1. ordered W₀.₅Mo₀.₅STe in P6̄m2, #187, ε_[11̄00] = -4.5%, uniaxial: DFT-r2SCAN theoretical band gap Eg 0.00 eV
2. Sn2Hf4C3Ge3 in P3m1: DFT-PBEsol theoretical band gap Eg 0.00 eV
3. ordered Ge₀.₂Si₀.₈C in I4̄m2, #119, ε_[110] = +2.4%, uniaxial: DFT-PBEsol theoretical band gap Eg 1.13 eV
4. InGa5As5Sb in P3m1, on the lattice of InGa5P5Sb: DFT (LDA) theoretical band gap Eg 0.00 eV
5. W₂MoO₉ in P3̄m1, #164, under uniaxial strain of +1.6% in the [0001] direction, other dimensions fixed: HSE06@PBE theoretical band gap Eg 1.91 eV
6. LiFeP in P4/nmm, #129, ε_[001] = -3%, uniaxial: DFT (LDA) theoretical band gap Eg 0.00 eV
7. NaAg₂PS₄ in I4̄2m, #121, under uniaxial strain of -3.6% in the [001] direction, other dimensions fixed: HSE06@PBE theoretical band gap Eg 2.93 eV
8. LiNbO3-type lithium tantalate, +1.2% (112̄0) biaxial strain: HSE06@PBE theoretical band gap Eg 5.53 eV [measured: unstrained LiTaO3 (R3c): optical gap 4.64 eV (single crystal, optical absorption)]
9. ZnSnO2 in P4mm: PBEsol+D3(BJ) theoretical band gap Eg 1.38 eV
10. Sn₃V₂O₈, 2D form, biaxial in-plane strain ε = +1.2%: r2SCAN+rVV10 theoretical band gap Eg 2.37 eV
11. Ag₂CdGeSe₄ in Fmm2, #42: PBEsol0 theoretical band gap Eg 1.40 eV
12. silicon carbide in P3m1, #156: HSEsol theoretical band gap Eg 1.38 eV [measured: SiC (4H, P63mc): band gap 3.26 eV (below 5 K)]